formula & space group & system & method & theoretical energy gap [eV] & measured \\
\hline
chalcopyrite ZnSiP$_2$ & I-42d & -0.8% biaxial strain in the (110) plane & HSE06 & 1.9 & ZnSiP2 (chalcopyrite, I-42d): band gap = 2.1 eV (earlier experiments on single crystals) \\
RbIn$_2$TiCl$_6$ & R3 & +0.75% biaxial strain in the (0001) plane & r2SCAN & 0.0 & - \\
B-type Sc$_2$O$_3$ & - & - & HSE06 & 5.2 & Sc2O3 (cubic, Ia-3): band gap = 6.0 eV \\
In$_2$S$_3$ & Cc & -3% uniaxial strain along [010] & HSE06 & 2.7 & unstrained In2S3 (β, I41/amd): band gap = 2.0 eV \\
Ba$_2$CuAsBi & Cmc2$_1$ & - & HSE06 & 0.0 & - \\
Rb2MgIBr3 & Immm & - & optB86b-vdW & 3.3 & - \\
Sr$_2$ScNbO$_6$ & P4/mcc & - & HSE06 & 4.3 & - \\
SrPbSn$_2$O$_6$ & I-42m & +3% biaxial strain in the (100) plane & PBEsol & 1.3 & - \\